Simulation summary

Compound & Space group & Case & experiment & Theory & Remark & Result \\
\hline
orthorhombic Na2NiO2 & Cmc21, No. 36 & - & volume 11.84 Å³/atom (diffraction) & r²SCAN+U & - & V/N 11.6 Å^3/atom \\
Sc2Mn3Ir & C2/m & - & - & r²SCAN, by a search for non-collinear orders & - & net moment μ_net with unconstrained spin directions 2.34 μB per formula unit \\
Sr2CuTeO6 & I4/m & (101) surface & - & DFT (r2SCAN) & perhaps lowered by a distortion & surface formation energy 1.34 J m-2 \\
švenekite (monocalcium arsenate) & - & (010) slab & - & DFT (r2SCAN) & - & surface formation energy 0.33 J m-2 \\